Task: estimate the LAK result for the (10-10) surface of Sn3SSe2 (P-3m1) (7.2 Å film).
Answer: ionization potential (IP) 5.06 eV

Task: estimate the HSE06@PBE result for a 2D sheet of rhombohedral Cd<sub>2</sub>AsPSe<sub>6</sub> (#146) (1L) (remark: doubtful).
Answer: ionization potential (IP) 6.36 eV

Task: estimate the rSCAN result for the (100) surface of orthorhombic Zn<sub>3</sub>SSe<sub>2</sub> (#36) (5.9 Å thick).
Answer: ionization potential (IP) 6.40 eV

Task: estimate the vdW-DF-C09 result for a 2D sheet of SnSiS<sub>2</sub>Se<sub>2</sub> (remark: doubtful).
Answer: ionization potential (IP) 5.84 eV

Task: estimate the HSE06@PBE result for the (100) surface of tetragonal SnSiO<sub>4</sub> (#113) (9.1 Å thick).
Answer: ionization potential (IP) 8.78 eV

Task: estimate the DFT (LDA) result for a 2D sheet of α-germanium(II) selenide (1L).
Answer: ionization potential (IP) 4.77 eV
In the lab, GeSe (orthorhombic (GeS-type, Pnma)) shows an ionisation energy of 5.47 eV (photoemission).

Task: estimate the HSE06@PBE result for the (100) surface of tetragonal germanium(IV) oxide (8.9 Å thick).
Answer: ionization potential (IP) 9.83 eV

Q: What does rVV10 give for a 2D sheet of monoclinic tungsten molybdenum telluride (WMoTe<sub>4</sub>) (#8) (1L)?
A: The ionization potential (IP) is 4.92 eV.

Q: What does DFT-PBEsol give for the (11-20) surface of ScZn2Te3H (P-6m2) (3.9 Å film)?
A: The ionization potential (IP) is 5.58 eV.

Q: What does r2SCAN+rVV10 give for a 2D sheet of WTe<sub>2</sub> (tungsten(IV) telluride)?
A: The ionization potential (IP) is 4.86 eV.

Task: estimate the PBE+D3(BJ) result for a 2D sheet of monoclinic As<sub>2</sub>S<sub>3</sub> (arsenious sulfide) (#14) (thickness of 2 layers).
Answer: ionization potential (IP) 5.71 eV

Q: What does optB86b-vdW give for the (110) surface of chalcopyrite zinc germanium diarsenide (#122) (8.1 Å thick)?
A: The ionization potential (IP) is 5.08 eV.

Q: What does SCAN give for the (11-20) surface of rhombohedral KBiO<sub>3</sub> (potassium bismuthate) (#167) (6.0 Å thick)?
A: The ionization potential (IP) is 6.00 eV.

Q: What does DFT-HSE06 give for a 2D sheet of 3R-tungsten(IV) sulfide (#160) (thickness of 2 layers) (remark: doubtful)?
A: The ionization potential (IP) is 5.63 eV.
When WS2 (R3m) is measured, the ionisation energy is 5.74 eV (film, 1 layer).

Task: estimate the DFT (LDA) result for the (100) surface of monoclinic Li<sub>2</sub>HfO<sub>3</sub> (lithium metahafnate) (#12) (9.3 Å thick).
Answer: ionization potential (IP) 6.29 eV

Task: estimate the DFT-r2SCAN result for a 2D sheet of strontium lead tin oxide (Sr<sub>2</sub>PbSn<sub>3</sub>O<sub>6</sub>) (remark: doubtful).
Answer: ionization potential (IP) 1.99 eV